Calculated properties

Co2Pd3Pt4 (space group C2/m)
functional: EAM (force field)
remark: without LO-TO splitting
maximum zone-center phonon frequency (no LO-TO splitting): 228 cm^-1

Pt3RhCa2 (space group R-3m)
functional: DFT (PBEsol)
remark: without LO-TO splitting
maximum zone-center phonon frequency (no LO-TO splitting): 245 cm^-1

BiSb3As4S4 (space group Cm)
functional: PET-MAD-S 1.6+D3(BJ) (machine-learned potential)
remark: without LO-TO splitting
maximum zone-center phonon frequency (no LO-TO splitting): 240 cm^-1

Zr2HgAl (space group Amm2)
functional: PET-OMat-S (machine-learned potential)
remark: without LO-TO splitting
maximum zone-center phonon frequency (no LO-TO splitting): 320 cm^-1

Ir2UGe2 (space group I4/mmm)
functional: DFT (PBEsol)
remark: not the ground state; without LO-TO splitting
maximum zone-center phonon frequency (no LO-TO splitting): 299 cm^-1

C6Cl4BrNO (space group P21)
functional: rVV10
remark: without LO-TO splitting
maximum zone-center phonon frequency (no LO-TO splitting): 1495 cm^-1

CsDyO2 (space group R-3m)
functional: SevenNet-0 (machine-learned potential)
remark: without LO-TO splitting
maximum zone-center phonon frequency (no LO-TO splitting): 447 cm^-1

CoFe3 (space group Immm)
functional: MACE-MPA-0 (machine-learned potential)
remark: without LO-TO splitting
maximum zone-center phonon frequency (no LO-TO splitting): 281 cm^-1

Cu3Ti (space group Pm-3m)
functional: HSE03
remark: doubtful; without LO-TO splitting
maximum zone-center phonon frequency (no LO-TO splitting): 233 cm^-1

C2H6Cl5TaTe (space group Cmc21), pressure: 1 GPa
functional: rVV10
remark: without LO-TO splitting
maximum zone-center phonon frequency (no LO-TO splitting): 3107 cm^-1

SrBaP2O6 (space group Cm)
functional: MACE-MPA-0 (machine-learned potential)
remark: without LO-TO splitting
maximum zone-center phonon frequency (no LO-TO splitting): 1074 cm^-1

Au2CsBr3 (space group Cmcm)
functional: SevenNet-0 (machine-learned potential)
remark: doubtful: it relaxed to a cell whose proportions differ from the given one's by over 8%; without LO-TO splitting
maximum zone-center phonon frequency (no LO-TO splitting): 213 cm^-1

C6H8Tl2O4 (space group P-1)
functional: rVV10
remark: without LO-TO splitting
maximum zone-center phonon frequency (no LO-TO splitting): 3178 cm^-1

MnWN2 (space group P63/mmc)
functional: DFT (r2SCAN)
remark: doubtful; without LO-TO splitting
maximum zone-center phonon frequency (no LO-TO splitting): 675 cm^-1

Mn2O3 (space group R-3), -2% biaxial strain in the (0001) plane
functional: SevenNet-l3i5 (machine-learned potential)
remark: doubtful; without LO-TO splitting
maximum zone-center phonon frequency (no LO-TO splitting): 585 cm^-1

Ga2CaSe2Te2 (space group Cccm)
functional: DFT (PBEsol)
remark: without LO-TO splitting
maximum zone-center phonon frequency (no LO-TO splitting): 262 cm^-1

C28H18N2O2 (space group P21/c), pressure: 1.5 GPa
functional: r²SCAN+D3(BJ)
remark: without LO-TO splitting
maximum zone-center phonon frequency (no LO-TO splitting): 3536 cm^-1
measured: C28H18N2O2 (P21/c) at ambient pressure: highest zone-centre phonon 3376 cm⁻¹ (powder, infrared absorption in KBr)

GaBaO3 (space group Pm-3m)
functional: DFT-LDA
remark: without LO-TO splitting
maximum zone-center phonon frequency (no LO-TO splitting): 545 cm^-1

ZnNiRhHf (space group I-4m2)
functional: PET-OMat-S (machine-learned potential)
remark: without LO-TO splitting
maximum zone-center phonon frequency (no LO-TO splitting): 191 cm^-1

In4Pt (space group Im-3m)
functional: DFT (PBEsol)
remark: without LO-TO splitting
maximum zone-center phonon frequency (no LO-TO splitting): 199 cm^-1

ScSiO (space group R-3m)
functional: hybrid DFT (HSE06)
remark: without LO-TO splitting
maximum zone-center phonon frequency (no LO-TO splitting): 501 cm^-1

Hf3Ti3Ru4Ir2 (space group P4/mmm)
functional: SevenNet-l3i5 (machine-learned potential)
remark: without LO-TO splitting
maximum zone-center phonon frequency (no LO-TO splitting): 232 cm^-1

CrTa2 (space group I4/mmm)
functional: MACE-MPA-0 (machine-learned potential)
remark: without LO-TO splitting
maximum zone-center phonon frequency (no LO-TO splitting): 232 cm^-1

NiFe7 (space group I4/mmm)
functional: EAM (force field)
remark: without LO-TO splitting
maximum zone-center phonon frequency (no LO-TO splitting): 298 cm^-1

Ti2Hf2C3 (space group C2/m)
functional: MACE-MPA-0 (machine-learned potential)
remark: without LO-TO splitting
maximum zone-center phonon frequency (no LO-TO splitting): 611 cm^-1

C8H6S2 (space group P21/c)
functional: r²SCAN+D3(BJ)
remark: without LO-TO splitting
maximum zone-center phonon frequency (no LO-TO splitting): 3246 cm^-1

AlFeNbMg (space group F-43m)
functional: N12
remark: without LO-TO splitting
maximum zone-center phonon frequency (no LO-TO splitting): 394 cm^-1

AgIn4AlSe8 (space group P-42m)
functional: DFT (PBEsol)
remark: without LO-TO splitting
maximum zone-center phonon frequency (no LO-TO splitting): 355 cm^-1

SrLi4CS (space group P-6m2)
functional: MACE-MPA-0 (machine-learned potential)
remark: without LO-TO splitting
maximum zone-center phonon frequency (no LO-TO splitting): 542 cm^-1

Cu3LiNa2C6 (space group R32)
functional: PET-OMat-S+D3(BJ) (machine-learned potential)
remark: without LO-TO splitting
maximum zone-center phonon frequency (no LO-TO splitting): 1974 cm^-1

Sr5BaO6 (space group C2/m)
functional: MACE-MPA-0 (machine-learned potential)
remark: without LO-TO splitting
maximum zone-center phonon frequency (no LO-TO splitting): 399 cm^-1

BaAg2ZnPb (space group Imm2)
functional: DFT (PBEsol)
remark: without LO-TO splitting
maximum zone-center phonon frequency (no LO-TO splitting): 171 cm^-1